Rh2Bi2SeS in P21 by HISS -> calculated band gap 1.04 eV
TiCoAl2 in P4/mmm by rSCAN -> calculated band gap 0.00 eV
Ga2AlPSb2 in Imm2, on the lattice of Ga2AlPAs2 by HSE06 -> calculated band gap 0.96 eV
AGS in P3m1 by r2SCAN -> calculated band gap 1.23 eV; vs experiment: AgGaS2 (phase not stated): band gap = 2.7 eV (single crystal, approximate)
gallium monosulfide in R-3m by r2SCAN+D3(BJ) -> calculated band gap 1.99 eV; vs experiment: GaS (3-layer polytype, R-3m): band gap = 2.55 eV (film, room-temperature photoluminescence)
IrAl5 in Pmmm, +1.6% biaxial strain in the (010) plane by rev-vdW-DF2 -> calculated band gap 0.00 eV
NbAu4 in C2/m by HSE06 -> calculated band gap 0.00 eV
rhombohedral Sb in R-3m by TASK -> calculated band gap 0.00 eV; vs experiment: Sb (amorphous): band gap = 0.1 eV